DFT results

YLiSTe (space group R-3m, rhombohedral) | HSE12 | θ_D from elastic constants 252.6 K
CuZnGaSe3 (space group Cm, monoclinic) | HISS | mean atomic volume 22.2 Å3/atom
ZrNb (space group Fd-3m) | HSE06 | mean atomic volume 20.2 Å3/atom
RbAg5 (space group P6/mmm, hexagonal) | AM05 | theoretical VBM–CBM gap 0.00 eV
FrK4Br5 (space group Immm) | PBEsol | theoretical minimum direct band gap 3.971 eV
Ta2Ag3Pd (space group Pm, monoclinic) | r2SCAN | N(E) within ~0.4 eV of E_F 0.494 states/eV per atom | VRH shear modulus G 58.39 GPa | aggregate Young's modulus Y (VRH) 157.5 GPa | ω_max(Γ) of the simulation cell 193.4 1/cm | VRH Poisson's ratio 0.348 | polycrystalline P-wave velocity 4.372 km s⁻¹
FeSi-type RuSi (space group P213) | HSE12s | theoretical VBM–CBM gap 0.74 eV [measured: band gap = 0.26 eV (electrical transport)]
InAl3N4 (space group P3m1), +3% uniaxial strain along [0001] | r2SCAN | ΔE vs. the undeformed cell 10.69 meV atom⁻¹ | uniaxial stress (+ tensile, − compressive) 10.09 GPa
V2Re (space group P-3m1, trigonal) | PBEsol | bulk modulus B 271 GPa
FrAtBrCl (space group R3m, rhombohedral) | PBEsol | relative permittivity ε_r (electronic contribution, averaged over directions) 3.877 | long-wavelength index of refraction (isotropic average) 1.969 | linear birefringence (e-ray index minus o-ray index) 0.465
Ti4CuGa (space group I422) | PET-OMat-S (machine-learned potential) | E_f -0.13 eV per atom
Ca2InO3Cl (space group P4/nmm, tetragonal) | MACE-MPA-0+D3(BJ) (machine-learned potential) (remark: without LO-TO splitting) | highest-frequency Γ mode without LO–TO splitting 680 1/cm
hexagonal Mn3Ge (space group P63/mmc), -2.4% biaxial strain in the (11-20) plane | r²SCAN+rVV10 | N(E) within ~0.2 eV of E_F 0.600 states/eV per atom | spin polarization near the Fermi level -8.89 % | maximum local spin moment 3.421 Bohr magnetons [measured: unstrained Mn3Ge (D0_19, P63/mmc): ordered moment = 2.4 μB (for Mn, 77 K, composition Mn3.4Ge)]
ScGaAl2N4 (space group P-42m), -4.5% uniaxial strain along [001] | PBEsol | mean atomic volume 11.5 Å3/atom
YLu3S8 (space group P1, triclinic) | r2SCAN (remark: without LO-TO splitting) | highest-frequency Γ mode without LO–TO splitting 522 1/cm
H2AlI5 (space group P1, triclinic) | SG4 | theoretical minimum direct band gap 3.609 eV
Ca3AuN (space group Pm-3m), +2.4% uniaxial strain along [001] | PET-MAD-S 1.6 (machine-learned potential) | ΔE vs. the undeformed cell 3.757 meV atom⁻¹ | uniaxial stress (+ tensile, − compressive) 2.204 GPa
Ba2HgAuAs2 (space group P-6m2, hexagonal) | PBEsol | mean atomic volume 27.8 Å3/atom
Ruddlesden-Popper Ba2ZrO4 (space group I4/mmm, tetragonal) | LDA | theoretical minimum direct band gap 3.182 eV
Cd5SSeTe3 (space group R3m), +0.8% uniaxial strain along [0001] | DD-r²SCANH | theoretical minimum direct band gap 1.263 eV
Na3GaP2O8 (space group C2/m, monoclinic) | r2SCAN | crystallographic density D_x 3.532 g/cc | average distance from each atom to its closest neighbor 1.720 Å | unit cell dimension a 8.367 Å | lattice parameter b 5.284 Å | unit-cell parameter c 6.990 Å | angle between the a and c axes of the conventional cell 90.63 degrees
H4PF (space group P-43m, cubic) | SevenNet-0+D3(BJ) (machine-learned potential) | mean atomic volume 9.8 Å3/atom
AgBi3S6 (space group P-1, triclinic) | optPBE-vdW | mean atomic volume 25.5 Å3/atom
LiVOsPb (space group F-43m, cubic) | vdW-DF-cx | mean atomic volume 15.6 Å3/atom